{"formula": "ScNiH3", "sg": "Cmcm", "xc": "the RPA on the volume (on r2SCAN's orbitals)", "V_0 (RPA) [Å³/atom]": 7.93}
{"formula": "Mg2CdSe3", "sg": "Cc", "xc": "the RPA on the volume (on r2SCAN's orbitals)", "V_0 (RPA) [Å³/atom]": 26.88}
{"formula": "LiAsTeO6", "sg": "R3, #146", "xc": "the RPA on the volume (on r2SCAN's orbitals)", "V_0 (RPA) [Å³/atom]": 9.80}
{"formula": "Li2BiSe3", "sg": "P-1, #2", "xc": "the RPA on the volume (on r2SCAN's orbitals)", "V_0 (RPA) [Å³/atom]": 24.25}
{"formula": "LaTh3N4", "sg": "Cmmm, #65", "xc": "the RPA on the volume (on r2SCAN's orbitals)", "V_0 (RPA) [Å³/atom]": 17.45}
{"formula": "TiNiH3", "sg": "Cmcm, #63", "xc": "the RPA on the volume (on r2SCAN's orbitals)", "V_0 (RPA) [Å³/atom]": 7.01}
{"formula": "gibbsite (alumina trihydrate)", "xc": "the RPA on the volume (on r2SCAN's orbitals)", "V_0 (RPA) [Å³/atom]": 7.69, "observed": "volume = 7.64 Å³/atom (diffraction)"}
{"formula": "Ca4SbAsO", "sg": "I4mm, #107", "xc": "the RPA on the volume (on r2SCAN's orbitals)", "V_0 (RPA) [Å³/atom]": 24.20}
{"formula": "Th4CS3", "sg": "Cmmm, #65", "xc": "the RPA on the volume (on r2SCAN's orbitals)", "V_0 (RPA) [Å³/atom]": 22.14}
{"formula": "rhombohedral antimony tritelluride", "sg": "R-3m, #166", "xc": "the RPA on the volume (on r2SCAN's orbitals)", "V_0 (RPA) [Å³/atom]": 32.27, "observed": "volume = 31.24 Å³/atom (diffraction)"}
{"formula": "CsCl-type zirconium cobalt", "xc": "the RPA on the volume (on r2SCAN's orbitals)", "V_0 (RPA) [Å³/atom]": 16.29, "observed": "volume = 16.09 Å³/atom (diffraction)"}
{"formula": "CsK(OH)2", "sg": "P2_1, #4", "xc": "the RPA on the volume (on r2SCAN's orbitals)", "V_0 (RPA) [Å³/atom]": 16.43}
{"formula": "Au2SnSeS2", "sg": "Cmc2_1, #36", "xc": "the RPA on the volume (on r2SCAN's orbitals)", "V_0 (RPA) [Å³/atom]": 25.62}
{"formula": "Hf2InB", "sg": "P63/mmc", "xc": "the RPA on the volume (on r2SCAN's orbitals)", "V_0 (RPA) [Å³/atom]": 18.74}
{"formula": "AuInO2", "sg": "P6_3/mmc, #194", "xc": "the RPA on the volume (on r2SCAN's orbitals)", "V_0 (RPA) [Å³/atom]": 14.73}
{"formula": "TlMgPO4·6H2O", "sg": "Pmn2_1, #31", "xc": "the RPA on the volume (on r2SCAN's orbitals)", "V_0 (RPA) [Å³/atom]": 9.34}
{"formula": "silver bismuth ditelluride", "sg": "R-3m, #166", "xc": "the RPA on the volume (on r2SCAN's orbitals)", "V_0 (RPA) [Å³/atom]": 29.02, "observed": "AgBiTe2 (P-3m1): volume = 29.89 Å³/atom (diffraction)"}
{"formula": "half-Heusler LaPdBi", "xc": "the RPA on the volume (on r2SCAN's orbitals)", "V_0 (RPA) [Å³/atom]": 26.96}
{"formula": "Bi2GeTe4", "sg": "R-3m, #166", "xc": "the RPA on the volume (on r2SCAN's orbitals)", "V_0 (RPA) [Å³/atom]": 32.09, "observed": "volume = 29.61 Å³/atom (diffraction)"}